Crystal & Space group & Case & Method & Remark & Result & lab value \\
\hline
MgC2 & P42/mnm & (100) surface, 11.8 Å film & GW (G₀W₀@r2SCAN) & - & computed band gap 4.61 eV & - \\
GaVO4 & C2/m & (001) surface, 6.2 Å film & r2SCAN+D3(BJ)-ATM & - & ionization potential (IP) 7.25 eV & - \\
ScPt$_2$In & - & (110) film, thickness ~9 Å, Mg replacing the outermost In atoms & r²SCAN & doubtful & near-Fermi-level density of states (DOS, window half-width ≈ 0.2 eV) 0.536 states/eV per atom & - \\
TiIrCo$_4$ & F$\bar{4}$3m, No. 216 & Fe$_{\mathrm{Co}}$ center, 1/16 substitution & rMS-RPBEl & doubtful & near-Fermi-level density of states (DOS, window half-width ≈ 0.4 eV) 0.996 states/eV per atom; spin polarization P close to the Fermi level -51.29 %; M$_{tot}$ per cell 25.98 Bohr magnetons; max. atomic spin moment m$_s$ 2.607 Bohr magnetons & - \\
Au5Ag & - & (10-10) film, about 9 Å thick ({11-20} on the underlying hexagonal axes), with Ni for the outermost Au & optPBE-vdW & doubtful & net spin moment 0.18 Bohr magnetons per atom & - \\
GeSi5C2 & P3m1 & (11-20) surface, 6.7 Å film & mBEEF & - & ionization potential (IP) 5.00 eV & - \\
Mg$_2$Pt$_3$Ga$_2$ & R$\bar{3}$m, No. 166 & Pt$_{\mathrm{Mg}}^{0}$ center, supercell of 28 atoms & r2SCAN+rVV10+SOC & - & near-Fermi-level density of states (DOS, window half-width ≈ 0.4 eV) 0.307 states/eV per atom & - \\
barium molybdate(VI) & P2$_1$/m, No. 11 & - & HSE & - & volume per atom 17.7 Å3/atom & BaMoO4 (I41/a): volume = 16.67 Å³/atom (298 K, diffraction) \\